[r2SCAN+rVV10] AgHgAsS3 (Cc, No. 9): mass per unit volume = 6.05 g/cm³, energy above the convex hull of competing phases = 2 meV per atom, cohesive energy of the solid = 2.90 eV atom⁻¹ [measured: density 6.15 g/cm³ (laffittite, calculated from lattice parameters, X-ray)]
[DFT (r2SCAN)] ruthenium antimonide (RuSb) (Pnma, No. 62): rms Fermi velocity = 3.25 10⁵ m/s, ωp,a = 3.09 eV, b-axis plasma frequency = 4.55 eV, c-axis plasma energy ħω_p = 3.49 eV
[r2SCAN+D4] Sb4Te2Se (R-3m, No. 166): incompressibility = 29 GPa
[r2SCAN+rVV10] magnesium cadmium oxide (Mg2CdO3) (Immm, No. 71): shear modulus G = 90 GPa, E-modulus = 228 GPa
[DFT (r2SCAN)] intermetallic Sc5Co4Ag (P4/mmm, No. 123), no spin: formation energy = -0.24 eV atom⁻¹
[Meep, on r2SCAN] copper gold sulfide (CuAuS3) (C2/c, No. 15): wire-grid PER at 365 nm = 14.8 dB, wire-grid polarizer transmittance at 365 nm = 72 %
[phonons at Γ and the response to a field (r2SCAN)] AgInSnS4 (Imma): relative permittivity εr (static, AMSET input) = 12.9, polar phonon effective energy ħω_eff = 33 meV
[G₀W₀@r2SCAN, with spin-orbit coupling where it matters, at 300 K] chalcopyrite LiInSe2 (I-42d, No. 122): m*_DOS (holes, G0W0) = 0.92 m_0
[DFT (r2SCAN)] pseudobrookite-type Ti3O5: V/N = 11.5 Å³ per atom [measured: volume 10.77 Å³/atom (diffraction)]
[DFT (r2SCAN)] Sr2ZnS3 (Pnma): V/N = 23.6 Å³ per atom
[DFT (r2SCAN)] calcium ruthenium germanide (Ca3Ru4Ge4) (I-43m, No. 217): formation energy = -0.56 eV atom⁻¹
[DFT (r2SCAN)] filled skutterudite CeRu4As12: incompressibility = 137 GPa
[DFT (PBEsol)] yttrium hafnium nitride (YHf3N4) (Cmmm, No. 65): shear modulus G = 170 GPa, E-modulus = 418 GPa
[hybrid DFT (HSE06)] AgCuZnSiTe4 (I-4): calculated electronic band gap = 1.01 eV
[DFT (r2SCAN)] monoclinic BiScO3: incompressibility = 97 GPa
[DFT (r2SCAN)] Mo2CoB2 (Immm): net spin moment = 0.00 μ_B/atom